Calculated properties

rev-vdW-DF2 run on Bi1 S1 Sb3 Te5 [Pm], +1.2% uniaxial strain along [001] finished: volume = 33.1 Å³/atom
rVV10 run on Hf2 Se5 Te3 Zr2 [Pm] finished: computed band gap = 0.00 eV
GGA-PBEsol run on L10 CoPd (remark: not the ground state) finished: volume = 12.8 Å³/atom
GGA-PBEsol run on Al1 Cu1 S2 [P6_3/mmc] finished: volume = 18.2 Å³/atom; vs experiment: Al1 Cu1 S2 (I-42d): volume 18.38 Å³/atom (diffraction)
PBEsol+DMFT run on Se1 Te1 Ti1 [P6_3mc], on the lattice of ZrSeTe finished: computed band gap = 0.00 eV
GGA-PBEsol run on Ta2WGe2Si4 [C222] finished: volume = 14.5 Å³/atom
GLLB-SC run on Ca1 Mg3 Te4 [Pm-3m] finished: mean electron mass = 0.26 m_e
r2SCAN+D4 run on NaLaTe2 [R-3m] finished: mean electron mass = 0.51 m_e